First-principles data

At the r²SCAN level, InSc2 in P63/mmc (remark: the magnetic order is undecided) shows a site magnetic moment (max.) of 0.42 μ_B, a J_s of 0.16 T, an unsigned degree of spin polarisation at E_F of 81 % and a ferromagnetic stabilization energy relative to the lowest competing magnetic order of 1 meV per magnetic atom.
According to r²SCAN, As2Mn2Ra in I4/mmm has a site magnetic moment (max.) of 3.97 μ_B, a J_s of 0.00 T and a ferromagnetic stabilization energy relative to the lowest competing magnetic order of -432 meV per magnetic atom.
At the r²SCAN level, CoMoSi in Pnma shows a site magnetic moment (max.) of 0.66 μ_B, a J_s of 0.28 T, an unsigned degree of spin polarisation at E_F of 34 % and a ferromagnetic stabilization energy relative to the lowest competing magnetic order of 7 meV per magnetic atom.
At the r²SCAN level, Ti2Be3Ga in R-3m shows a site magnetic moment (max.) of 0.84 μ_B, a J_s of 0.00 T, an unsigned degree of spin polarisation at E_F of 0.00 % and a ferromagnetic stabilization energy relative to the lowest competing magnetic order of -12 meV per magnetic atom.
Experimentally, Co2O6Sr3 (R-3c) has a saturation moment per atom of 0.4091 μB (powder, in a saturating field, SQUID magnetometry). According to HSE, Co2O6Sr3 in R-3c (remark: the magnetic order is undecided) has a site magnetic moment (max.) of 3.03 μ_B, a J_s of 0.00 T and a ferromagnetic stabilization energy relative to the lowest competing magnetic order of 0.0 meV per magnetic atom.
At the r²SCAN level, Cu4MnS4 in I-42m shows a site magnetic moment (max.) of 3.44 μ_B, a J_s of 0.23 T, an unsigned degree of spin polarisation at E_F of 100 % and a ferromagnetic stabilization energy relative to the lowest competing magnetic order of 37 meV per magnetic atom.
According to r²SCAN, BaAg3F6 in Cmmm (remark: the magnetic order is undecided) has a site magnetic moment (max.) of 0.47 μ_B, a J_s of 0.06 T and a ferromagnetic stabilization energy relative to the lowest competing magnetic order of 1 meV per magnetic atom.
According to r2SCAN+rVV10, CrPdTe4 in P2/m has a site magnetic moment (max.) of 3.02 μ_B, a J_s of 0.00 T, an unsigned degree of spin polarisation at E_F of 0.00 % and a ferromagnetic stabilization energy relative to the lowest competing magnetic order of -23.5 meV per magnetic atom.
According to r²SCAN, Mn2AlSi in I4/mmm has a site magnetic moment (max.) of 2.99 μ_B, a J_s of 0.00 T, an unsigned degree of spin polarisation at E_F of 0.00 % and a ferromagnetic stabilization energy relative to the lowest competing magnetic order of -52 meV per magnetic atom.
At the r²SCAN level, Ni4O9Ta2 in P-3c1 shows a site magnetic moment (max.) of 1.63 μ_B, a J_s of 0.00 T and a ferromagnetic stabilization energy relative to the lowest competing magnetic order of -13 meV per magnetic atom.
According to r²SCAN, Ca6FeSb2 in P-62m (remark: the magnetic order is undecided) has a site magnetic moment (max.) of 3.35 μ_B, a J_s of 0.13 T and an unsigned degree of spin polarisation at E_F of 30 %.
At the r²SCAN level, Co4GeMn3 in R-3m shows a site magnetic moment (max.) of 3.12 μ_B, a J_s of 1.65 T, an unsigned degree of spin polarisation at E_F of 96.4 % and a ferromagnetic stabilization energy relative to the lowest competing magnetic order of 13 meV per magnetic atom.